Computed values

With PET-OMat-S (machine-learned potential), we obtain for Ag3Ga2FeSeS5 in P1 a bulk modulus of 59 GPa.
Calculations on AsGa3N4 in Pmm2, orthorhombic with DFT (PBEsol) yield a calculated band gap of 0.0 eV.
Calculations on Ge3Bi2Te6 in R-3m, rhombohedral with r2SCAN meta-GGA yield a calculated smallest direct gap of 0.715 eV. In experiments on it, the band gap is 0.24 eV (0 K).
Calculations on Ni4Ru5Cu in P4/mmm with MACE-MPA-0 (machine-learned potential) yield a lowest optical phonon at the zone centre (negative if imaginary) of 60.47 cm⁻¹.
With GFN1-xTB (tight binding), we obtain for open-framework silicon (Si24) in Cmcm, orthorhombic a calculated smallest direct gap of 0.541 eV. Measurements on Si (Cmcm) find a smallest direct gap of 1.39 eV (powder, optical absorption edge).
Calculations on C7H7ClO4 in P-1, triclinic with r²SCAN+D3(BJ) yield an energy of formation of -0.6 eV per atom.
With MACE-MPA-0 (machine-learned potential), we obtain for Ag2CdPbSSe3 in Amm2, orthorhombic (remark: without LO-TO splitting) a top optical phonon of 265 cm⁻¹.
Calculations on Zr2TiCo3Cu6 in Cmcm with HSE06 hybrid DFT (remark: doubtful: it includes the strain energy of another functional's geometry) yield an energy of formation of 0.0 eV per atom.
With DFT (PBEsol), we obtain for Pt3Ag7 in C2/m (-0.75% biaxial strain in the (001) plane) a density of states within about 0.2 eV of the Fermi level of 0.391 states/eV per atom, an energy relative to the unstrained cell of 1.133 meV/atom and a mean in-plane stress, positive in tension of -1.585 GPa.
With r2SCAN meta-GGA, we obtain for TiCo2Sn in P4/mmm, tetragonal (+1% equibiaxial strain in (001)) (remark: without LO-TO splitting) a top optical phonon of 311 cm⁻¹.
With HSE06 hybrid DFT, we obtain for AgYTe2 in I-42d a calculated smallest direct gap of 2.711 eV and a hole mass (harmonic mean over directions) of 1.367 m_e.
With SCAN, we obtain for Ta4Ti5 in I4/mmm, tetragonal (remark: doubtful: it includes the strain energy of another functional's geometry) an energy of formation of 0.1 eV per atom.
Calculations on InGa3PAs3 in P3m1, trigonal with M06 yield a calculated band gap of 1.1 eV.
Calculations on Fe4Pd3Ni in I4/mmm with SevenNet-l3i5 (machine-learned potential) yield a shear modulus (Hill average) of 38.52 GPa, a Young's modulus (Hill average) of 107.4 GPa, an elastic constant C11 of 184.0 GPa, an elastic constant C12 of 163.2 GPa, an elastic constant C13 of 139.3 GPa and an elastic constant C33 of 281.4 GPa.
Calculations on CdHgZn4S6 in P3m1, trigonal with evGW0@r²SCAN yield a calculated smallest direct gap of 1.900 eV.
Calculations on Zr2AlB in R-3m with DFT (PBEsol) yield a density of states within about 0.2 eV of the Fermi level of 0.586 states/eV per atom and a mean Fermi velocity of 3.832 10⁵ m/s.
Calculations on CdHgZn4Se6 in P3m1 with B3LYP yield a volume of 26 Å³ per atom.
Calculations on Bi2LaGaO6 in R3 with r2SCAN meta-GGA yield a mean electron mass of 0.83 electron masses.
Calculations on Cs6OSe2 in P-3m1 (at 0.5 GPa) with DD-r²SCANH yield an onset of strong absorption (10 per μm) of 4.157 eV, a reflectance at 589 nm of 10.97 %, a refractive index at 589 nm of 1.990, an extinction coefficient at 589 nm of 0.000, a refractive index at 193 nm of 1.801 and an extinction coefficient at 193 nm of 1.045.
Calculations on Rh2MnIn in P4/mmm (spins 120° spiral) with WC yield a calculated band gap of 0.0 eV.
With PET-OMat-S (machine-learned potential), we obtain for CeAsSb in P4/nmm, tetragonal an energy of formation of -0.9 eV per atom.
With MACE-MPA-0 (machine-learned potential), we obtain for CoPtNi2Si4 in I4mm, tetragonal ((001) biaxial strain, ε_∥ = +2.4%, ε_⊥ = 0) an energy relative to the unstrained cell of 15.23 meV/atom and a mean in-plane stress, positive in tension of 7.620 GPa.
Calculations on Fe5Pt4Ni in Pmmm, orthorhombic with MACE-MPA-0 (machine-learned potential) (remark: without LO-TO splitting) yield a top optical phonon of 225 cm⁻¹.
With BEEF-vdW, we obtain for MnFeCo6Ga4 in I4/mmm, tetragonal a net moment of 0.8 μB per atom.
With DFT (PBEsol), we obtain for CsDyS2 in R-3m, rhombohedral a volume of 28 Å³ per atom.
With DFT (PBEsol), we obtain for ErZrCo2 in P4/mmm, tetragonal a net moment of 0.9 μB per atom.
Calculations on Ti3TaAl2N2 in P-3m1, trigonal with r2SCAN meta-GGA yield a lattice constant a of 2.971 Å, a lattice constant c of 27.72 Å, a density of 6.371 g/cm³, a mean distance to the nearest neighbour of 2.287 Å, a shortest distance from Al to its first shell of neighbours of 2.816 Å and a longest distance from Al to its first shell of neighbours of 2.971 Å.
With r2SCAN meta-GGA, we obtain for ordered Hf0.5Ti2.5Ga2 in P4/m, tetragonal (with the lattice vectors of HfTi5Si4) a mean distance to the nearest neighbour of 2.523 Å and a mean distance from the Ga site to its 9 nearest neighbours of 2.620 Å.
Calculations on Ca4Hf3O10 in I4/mmm, tetragonal with MGGAC yield a mean electron mass of 0.54 electron masses.
Calculations on C4H5N3O5 in P-1 (+0.75% biaxial strain in the (001) plane) with HSE06+D3 yield a volume of 10 Å³ per atom. In the lab, unstrained C4H5N3O5 (P-1) shows a volume of 9.84 Å³/atom (170 K, diffraction).
With rVV10, we obtain for C20H28F2O4 in P21/c, monoclinic (remark: doubtful) a lattice constant a of 6.461 Å and a lattice constant b of 13.43 Å.
With r2SCAN meta-GGA, we obtain for BaSrRu2O6 in Imm2 an energy of formation of -2.1 eV per atom.